DFT results

YNiC [P42/mmc]; r²SCAN; volume 15 Å³/atom
GdHg3 [P63/mmc]; r²SCAN; volume 24 Å³/atom
MgVF4 [Cmmm]; r²SCAN+U; volume 12 Å³/atom
Ba2PbIrO6 [C2/m]; r²SCAN; volume 16 Å³/atom
Zn2As2O7 [C2/m]; r²SCAN+rVV10; volume 12 Å³/atom [expt.: Zn2As2O7 (C2/c): volume = 12.13 Å³/atom (240 K, diffraction)]
Pb3WO6 [R3]; r²SCAN+rVV10; volume 15 Å³/atom
Sr3N2(CN2)2 [P-1]; r²SCANh; volume 16 Å³/atom
Be5CN2 [P63mc]; r²SCAN; volume 7 Å³/atom
InTaO3 [Pm-3m]; r²SCAN; volume 13 Å³/atom
LiPO3 [P-1]; HSE; volume 11 Å³/atom [expt.: LiPO3 (P21/c): volume = 11.91 Å³/atom (diffraction)]
Sr3P2S8 [R-3m]; r²SCAN+rVV10; volume 23 Å³/atom
KCuI3 [C2/m]; r²SCAN; volume 37 Å³/atom
Cr2O3F3 [Fdd2]; r²SCAN+rVV10; volume 12 Å³/atom
As8S9Cl2 [Cm]; r²SCAN+D4; volume 27 Å³/atom
K3Li2AuTe3 [P63/mmc]; GGA-PBE; volume 32 Å³/atom
Na2PbCl4 [I4/mmm]; r²SCAN; volume 27 Å³/atom